Within r²SCAN, Na2SiSeO6 (No. 146) (biaxial ε∥ = +0.75%, (11-20) plane) is found to have a lattice parameter c of 15.94 angstrom, a mass density of 3.890 g/cc, a mean nearest-neighbour distance of 1.883 angstrom, a smallest first-neighbour distance of silicon of 1.778 angstrom, a longest Si bond length in the first coordination shell of 1.816 angstrom and an out-of-plane strain normal to (11-20) of -0.353 %.
Within HSE, Ca5OSe4 (No. 119) (remark: doubtful: two programs disagree under PBEsol) is found to have a lattice parameter c of 28.24 angstrom.
Within r²SCAN, ordered Sc0.2Al0.8N (No. 119) (-2.25% axial strain in the [100] direction) is found to have a lattice parameter c of 22.75 angstrom, a mass density of 3.355 g/cc, a mean nearest-neighbour distance of 1.909 angstrom, a smallest first-neighbour distance of scandium of 2.060 angstrom, a longest Sc bond length in the first coordination shell of 2.065 angstrom and an average lateral strain of 0.534 %.
Within r²SCAN, BaB2PbO6 (No. 148) (biaxial ε∥ = +2%, (10-10) plane) is found to have a lattice parameter c of 18.57 angstrom, a mass density of 5.467 g/cc, a mean nearest-neighbour distance of 1.592 angstrom, a smallest first-neighbour distance of barium of 2.720 angstrom, a longest Ba bond length in the first coordination shell of 2.750 angstrom and an out-of-plane strain normal to (10-10) of -1.700 %.
Within GGA-PBEsol, ordered Na0.5Li0.5BeSb (No. 164) (remark: doubtful) is found to have a lattice parameter c of 7.877 angstrom.
NaBiTi2O6 (P4mm) was studied in r²SCAN (remark: doubtful), where its lattice parameter c equals 4.403 angstrom.
Within r²SCAN, Al7P2As3Sb2 (No. 160) (biaxial ε∥ = -3%, (10-10) plane) is found to have a lattice parameter c of 67.94 angstrom, a mass density of 3.712 g/cc, a mean nearest-neighbour distance of 2.419 angstrom, a smallest first-neighbour distance of phosphorus of 2.331 angstrom, a longest P bond length in the first coordination shell of 2.454 angstrom and an out-of-plane strain normal to (10-10) of 2.020 %.
Within HSE06+D3, TeSe2 (R-3m) (+0.5% uniaxial strain along [1-100]) is found to have a lattice parameter c of 19.09 angstrom, a mass density of 5.600 g/cc, a mean nearest-neighbour distance of 2.790 angstrom, a smallest first-neighbour distance of tellurium of 2.790 angstrom, a longest Te bond length in the first coordination shell of 2.793 angstrom and an average lateral strain of -0.136 %.
Within r²SCAN, PtNi (No. 166) (biaxial ε∥ = +0.5%, (11-20) plane) is found to have a lattice parameter c of 12.78 angstrom, a mass density of 15.65 g/cc, a mean nearest-neighbour distance of 2.638 angstrom, a smallest first-neighbour distance of nickel of 2.638 angstrom, a longest Ni bond length in the first coordination shell of 2.707 angstrom and an out-of-plane strain normal to (11-20) of -0.364 %.
Within r²SCAN, ordered Mg0.5Zn0.5SnAs2 (No. 82) (biaxial ε∥ = +1%, (100) plane) is found to have a lattice parameter c of 12.02 angstrom, a mass density of 4.874 g/cc, a mean nearest-neighbour distance of 2.539 angstrom, a smallest first-neighbour distance of zinc of 2.489 angstrom, a longest Zn bond length in the first coordination shell of 2.490 angstrom and an out-of-plane strain normal to (100) of -1.104 %.
Within r²SCAN, beta-MoSi2 (P6222) (+2.4% biaxial strain in the (10-10) plane) is found to have a lattice parameter c of 6.735 angstrom, a mass density of 6.098 g/cc, a mean nearest-neighbour distance of 2.596 angstrom, a smallest first-neighbour distance of silicon of 2.588 angstrom, a longest Si bond length in the first coordination shell of 2.712 angstrom and an out-of-plane strain normal to (10-10) of -0.981 %. Experimentally, unstrained MoSi2 (CrSi2 type, P6222) has a = 4.605, c = 6.56 Å (low-temperature phase). Experimentally, unstrained MoSi2 (β, CrSi2 type, P6222) has a density of 6.32 g/cm³.
Within r²SCAN, MgHf2Au3 (P4/mmm) (remark: doubtful) is found to have a lattice parameter c of 11.11 angstrom.
BaCdS2 (No. 166) was studied in HSE (remark: doubtful: two programs disagree under PBEsol), where its lattice parameter c equals 22.85 angstrom.
Within r²SCAN, Rh4Bi4Se3S (R3) (-0.8% uniaxial strain along [11-20]) is found to have a lattice parameter c of 11.00 angstrom, a mass density of 10.10 g/cc, a mean nearest-neighbour distance of 2.571 angstrom, a smallest first-neighbour distance of selenium of 2.533 angstrom, a longest Se bond length in the first coordination shell of 2.743 angstrom and an average lateral strain of 0.218 %.
Hf4SnPbAs6 (No. 121) (biaxial ε∥ = -0.8%, (100) plane) was studied in GGA-PBEsol, where its lattice parameter c equals 16.24 angstrom, its mass density equals 10.47 g/cc, its mean nearest-neighbour distance equals 2.733 angstrom, its smallest first-neighbour distance of tin equals 2.682 angstrom, its longest Sn bond length in the first coordination shell equals 2.968 angstrom and its out-of-plane strain normal to (100) equals 0.272 %.
Within r²SCAN, Ag8SF6 (No. 148) (biaxial ε∥ = +0.5%, (10-10) plane) is found to have a lattice parameter c of 9.936 angstrom, a mass density of 7.006 g/cc, a mean nearest-neighbour distance of 2.209 angstrom, a smallest first-neighbour distance of silver of 2.176 angstrom, a longest Ag bond length in the first coordination shell of 2.294 angstrom and an out-of-plane strain normal to (10-10) of -0.827 %.
Within HSE, MgGeP2 (No. 122) (biaxial ε∥ = +1%, (100) plane) is found to have a lattice parameter c of 10.72 angstrom, a mass density of 2.964 g/cc, a mean nearest-neighbour distance of 2.390 angstrom, a smallest first-neighbour distance of phosphorus of 2.336 angstrom, a longest P bond length in the first coordination shell of 2.549 angstrom and an out-of-plane strain normal to (100) of -0.985 %. Experiment gives unstrained MgGeP2 (sphalerite, F-43m) a density of 2.92 g/cm³ (298 K, X-ray).
Within r²SCAN, TiVSi (No. 129) (-2% axial strain in the [100] direction) is found to have a lattice parameter c of 6.935 angstrom, a mass density of 4.884 g/cc, a mean nearest-neighbour distance of 2.535 angstrom, a smallest first-neighbour distance of vanadium of 2.496 angstrom, a longest V bond length in the first coordination shell of 2.543 angstrom and an average lateral strain of 1.081 %.
Within r²SCAN, LaPdGe2Si (No. 107) (biaxial ε∥ = +2%, (100) plane) is found to have a lattice parameter c of 9.947 angstrom, a mass density of 6.979 g/cc, a mean nearest-neighbour distance of 2.615 angstrom, a smallest first-neighbour distance of germanium of 2.504 angstrom, a longest Ge bond length in the first coordination shell of 2.658 angstrom and an out-of-plane strain normal to (100) of -2.149 %.
NiAs-type BaO (No. 194) (biaxial ε∥ = +2%, (10-10) plane) was studied in r²SCAN, where its lattice parameter c equals 6.748 angstrom, its mass density equals 6.065 g/cc, its mean nearest-neighbour distance equals 2.728 angstrom, its smallest first-neighbour distance of oxygen equals 2.728 angstrom, its longest O bond length in the first coordination shell equals 2.781 angstrom and its out-of-plane strain normal to (10-10) equals -1.708 %. When unstrained BaO (halite, Fm-3m) is measured, the density is 6.09 g/cm³ (calculated from molar volume).
Within r²SCAN, rhombohedral Al4C3 (No. 166) (biaxial ε∥ = -0.75%, (11-20) plane) is found to have a lattice parameter c of 24.74 angstrom, a mass density of 3.022 g/cc, a mean nearest-neighbour distance of 1.950 angstrom, a smallest first-neighbour distance of carbon of 1.903 angstrom, a longest C bond length in the first coordination shell of 2.166 angstrom and an out-of-plane strain normal to (11-20) of 0.383 %. As measured, unstrained Al4C3 (R-3m) has a = 3.338, c = 24.989 Å (X-ray diffraction) and a density of 2.99 g/cm³ (specific gravity).
Within r²SCAN, chalcopyrite BeSiN2 (No. 122) (biaxial ε∥ = -0.75%, (100) plane) is found to have a lattice parameter c of 8.059 angstrom, a mass density of 3.272 g/cc, a mean nearest-neighbour distance of 1.744 angstrom, a smallest first-neighbour distance of silicon of 1.737 angstrom, a longest Si bond length in the first coordination shell of 1.738 angstrom and an out-of-plane strain normal to (100) of 0.589 %. In experiments on unstrained BeSiN2 (wurtzite, P63mc), the density is 3.12 g/cm³ (pycnometric).
Within GGA-PBEsol, CaCrMnP2 (I-4m2) (-3% biaxial strain in the (100) plane) is found to have a lattice parameter c of 9.759 angstrom, a mass density of 4.913 g/cc, a mean nearest-neighbour distance of 2.384 angstrom, a smallest first-neighbour distance of calcium of 2.951 angstrom, a longest Ca bond length in the first coordination shell of 3.154 angstrom and an out-of-plane strain normal to (100) of 2.071 %.
Within r²SCAN, SrBi2Sc2O7 (No. 155) (remark: doubtful: two programs disagree under PBEsol) is found to have a lattice parameter c of 23.66 angstrom.